Computed values

Within r2SCAN, Hf₆InAl [#123] (remark: metallic, and in good metals electrons carry most of the heat) is found to have a bulk over shear modulus of 1.65, a longitudinal sound speed of 4.08 km/s, a transverse sound speed of 2.36 km/s, a mean sound speed of 2.62 km/s, a Debye temperature of 283 K and a minimum lattice thermal conductivity of 0.65 W/(m K).
Within r²SCAN+rVV10, La₆ScSe₈ [#225] (remark: metallic, and in good metals electrons carry most of the heat) is found to have a bulk over shear modulus of 1.99, a longitudinal sound speed of 4.42 km/s, a transverse sound speed of 2.43 km/s, a mean sound speed of 2.70 km/s, a Debye temperature of 262 K and a minimum lattice thermal conductivity of 0.54 W/(m K).
SrCuInS3 [P21/m] was studied in r2SCAN, where its bulk over shear modulus equals 1.88, its longitudinal sound speed equals 4.65 km/s, its transverse sound speed equals 2.59 km/s, its mean sound speed equals 2.89 km/s, its Debye temperature equals 308 K and its minimum lattice thermal conductivity equals 0.70 W/(m K).
Within r2SCAN, La₃Rh [#62] (remark: metallic, and in good metals electrons carry most of the heat) is found to have a bulk over shear modulus of 2.47, a longitudinal sound speed of 2.81 km/s, a transverse sound speed of 1.44 km/s, a mean sound speed of 1.61 km/s, a Debye temperature of 152 K and a minimum lattice thermal conductivity of 0.32 W/(m K).
Within r2SCAN, Cr2AlC [R-3m] (remark: metallic, and in good metals electrons carry most of the heat) is found to have a bulk over shear modulus of 1.52, a longitudinal sound speed of 7.40 km/s, a transverse sound speed of 4.38 km/s, a mean sound speed of 4.85 km/s, a Debye temperature of 634 K and a minimum lattice thermal conductivity of 1.7 W/(m K). When Cr2AlC (211 MAX phase, P63/mmc) is measured, the longitudinal speed of sound is 7550 m/s. When Cr2AlC (P63/mmc) is measured, the transverse speed of sound is 4.45 km/s (polycrystal, ultrasonic speeds of sound) and the Debye temperature is 673 K (polycrystal, calorimetric, low-temperature heat capacity).
Y₄ZnN₃ [#194] was studied in r2SCAN (remark: metallic, and in good metals electrons carry most of the heat), where its bulk over shear modulus equals 1.67, its longitudinal sound speed equals 5.95 km/s, its transverse sound speed equals 3.43 km/s, its mean sound speed equals 3.81 km/s, its Debye temperature equals 440 K and its minimum lattice thermal conductivity equals 1.1 W/(m K).
Cu₂Cr₃TiSe₈ [#166] was studied in r2SCAN (remark: metallic, and in good metals electrons carry most of the heat), where its bulk over shear modulus equals 2.66, its longitudinal sound speed equals 4.62 km/s, its transverse sound speed equals 2.31 km/s, its mean sound speed equals 2.59 km/s, its Debye temperature equals 283 K and its minimum lattice thermal conductivity equals 0.69 W/(m K).
Cu2MnGeTe4 [I-42m] was studied in r²SCAN+rVV10, where its bulk over shear modulus equals 2.54, its longitudinal sound speed equals 3.77 km/s, its transverse sound speed equals 1.92 km/s, its mean sound speed equals 2.15 km/s, its Debye temperature equals 212 K and its minimum lattice thermal conductivity equals 0.47 W/(m K).
LaPdZn [Pnma] was studied in r2SCAN (remark: metallic, and in good metals electrons carry most of the heat), where its bulk over shear modulus equals 5.44, its longitudinal sound speed equals 3.48 km/s, its transverse sound speed equals 1.34 km/s, its mean sound speed equals 1.52 km/s, its Debye temperature equals 162 K and its minimum lattice thermal conductivity equals 0.44 W/(m K).
LaMgAl₄ [#191] was studied in r2SCAN (remark: metallic, and in good metals electrons carry most of the heat), where its bulk over shear modulus equals 1.67, its longitudinal sound speed equals 5.85 km/s, its transverse sound speed equals 3.38 km/s, its mean sound speed equals 3.75 km/s, its Debye temperature equals 403 K and its minimum lattice thermal conductivity equals 0.91 W/(m K).
KCu₂NbS₄ [#40] was studied in r2SCAN, where its bulk over shear modulus equals 2.17, its longitudinal sound speed equals 3.39 km/s, its transverse sound speed equals 1.81 km/s, its mean sound speed equals 2.02 km/s, its Debye temperature equals 210 K and its minimum lattice thermal conductivity equals 0.47 W/(m K).
SrAgBi [P63/mmc] was studied in r²SCAN+rVV10 (remark: metallic, and in good metals electrons carry most of the heat), where its bulk over shear modulus equals 1.62, its longitudinal sound speed equals 3.24 km/s, its transverse sound speed equals 1.89 km/s, its mean sound speed equals 2.09 km/s, its Debye temperature equals 202 K and its minimum lattice thermal conductivity equals 0.41 W/(m K).